Calculated properties

FeCo in P-6m2, (11-20) surface, 6.1 Å thick layer | PBE (remark: doubtful) | average DOS within approximately ±0.2 eV of the Fermi level: 2.441 states/eV per atom
ferroelectric LiNbO3 in R3c | PBEsol | calculated energy band gap: 3.50 eV; vs expt.: band gap = 4.19 eV (ultraviolet reflectivity)
orthorhombic PtSi in Pnma, (0 0 1) surface, 6.0 Å thick layer | PBEsol | average DOS within approximately ±0.2 eV of the Fermi level: 0.541 states/eV per atom
SnGe2SeTe2 in Cm, neutral tellurium antisite on the germanium site (site 2 of 2), supercell size: 24 atoms | r2SCAN | calculated energy gap between occupied and unoccupied states: 0.000 eV
ordered Mg0.2Hg0.8S in I-4m2, (1 0 0) surface, 4.1 Å thick layer | PBEsol | nearest-neighbor distance averaged over all atoms: 2.440 angstrom | slab thickness d between the centres of the outermost atoms: 3.573 angstrom | minimum interatomic distance: 2.382 angstrom
ordered Mg0.5Zn0.5Te in R3m, (11-20) surface, 11.0 Å thick layer | PW91 | electron affinity (EA): 3.52 eV
scotlandite (PbSO3) | PBEsol | formation energy from the elements: -1.39 eV per atom; vs expt.: PbSO3 (phase not stated): formation enthalpy = -669.9 kJ/mol (298 K)
InGaSeTe in Cm | PBE+D3(BJ) | calculated direct gap E_g,dir: 0.304 eV
SnGe2Se2Te in P3m1 | PET-OMAD-S (machine-learned potential) | cell volume per atom: 24.7 Å3/atom
Ti2VN3 in I4/mmm, Fe substituting for V, 1 in 5 | BLYP (remark: doubtful: it includes the strain energy of another functional's geometry) | ΔE_sub: 1.83 eV
In3Ga2P2As3 in R3m | PBEsol | calculated energy band gap: 0.00 eV
NbBr4 in C2/m, Te substituting for Br (site 3 of 3), 12.5% Te | LDA (remark: doubtful: the moment doesn't fit the electron count, so bands are partly filled on this k-mesh) | calculated largest gap near E_F: 0.398 eV | calculated energy gap between occupied and unoccupied states: 0.000 eV
TiO2 in Pnma, (0 0 1) surface, 18.1 Å thick layer | PBEsol | electron affinity (EA): 3.99 eV; vs expt.: TiO2 (phase not stated): electron affinity = 4.1 eV
NaAgTa2S6 in C2/m, tungsten atom occupying a tantalum lattice site, 1/6 substitution | LAK | net spin magnetization integrated over the cell: 1 Bohr magnetons | maximum site-projected spin moment: 0.755 Bohr magnetons
MoNiSi, (110) film, about 10 Å thick (on the ordered crystal's own axes), with V for the outermost Mo | PBE | WF: 4.59 eV
Ga2Al2PN3 in Fmm2, (1 1 0) surface, 9.5 Å thick layer | PBE | calculated energy band gap: 0.92 eV
PtNiAl2 in I4/mmm, neutral Pt-on-Ni antisite, 32-atom cell, from the pure elements | r2SCAN | defect formation energy: -0.54 eV
FeScO3 in R32, neutral Sc vacancy, 40-atom cell, from the pure elements | BLYP (remark: doubtful: it includes the strain energy of another functional's geometry) | defect formation energy: 8.06 eV
umangite (Cu3Se2), (1 0 0) surface, 6.4 Å thick layer | PBE | WF: 5.35 eV
Zn2PI in R3m | PET-MAD-S 1.6 (machine-learned potential) | cell volume per atom: 25.8 Å3/atom
monoclinic ZrO2 in P21/c, (0 1 0) surface, 10.4 Å thick layer | HSE06@PBE | ionization energy: 4.76 eV
CoPtAl2 in Pmc21 | PBEsol | lattice constant a: 4.044 angstrom | lattice parameter b: 5.165 angstrom | length of lattice vector c: 5.185 angstrom | calculated density: 9.444 g/cc | nearest-neighbor distance averaged over all atoms: 2.442 angstrom | minimum interatomic distance: 2.364 angstrom
Ga3P2As in P3m1, neutral gallium vacancy (next to 4 P), supercell size: 24 atoms | r2SCAN | mean radial shift ⟨Δr⟩ of the defect's first neighbours (negative if inward): -0.026 angstrom | maximum displacement of a host atom from its unrelaxed position: 0.131 angstrom
YAlO3 in R-3c | PW91 | cell volume per atom: 10.3 Å3/atom; vs expt.: YAlO3 (P63/mmc): volume = 12.34 Å³/atom (diffraction)
CdHgZnSe3 in P3m1, (11-20) surface, 6.3 Å thick layer | HSE06 | ionization energy: 6.10 eV
zinc-blende CdTe in F-43m, neutral Cd interstitial, 32-atom cell, Te-rich | PET-MAD-S 1.6 (machine-learned potential) | defect formation energy: 2.83 eV
MoAlSi in P3212 | PBE | cell volume per atom: 14.4 Å3/atom
Ta8Si7C in Fm-3m | PET-OMat-S (machine-learned potential) | cell volume per atom: 16.5 Å3/atom
ordered Cs0.5K0.5F in P4/mmm | RPBE (remark: doubtful: it includes the strain energy of another functional's geometry) | formation energy from the elements: -2.52 eV per atom
Al6PAs5 in P3m1, neutral Al vacancy (site 6 of 6), 48-atom cell | PBEsol | maximum site-projected spin moment: 0.207 Bohr magnetons
Si2CGe in P3m1, (11-20) surface, 6.8 Å film | PBEsol | nearest-neighbor distance averaged over all atoms: 1.990 angstrom | slab thickness d between the centres of the outermost atoms: 6.759 angstrom | minimum interatomic distance: 1.820 angstrom
ordered CdS0.5Se0.5 in R-3m | optB86b-vdW (remark: doubtful) | average DOS within approximately ±0.4 eV of the Fermi level: 0.140 states/eV per atom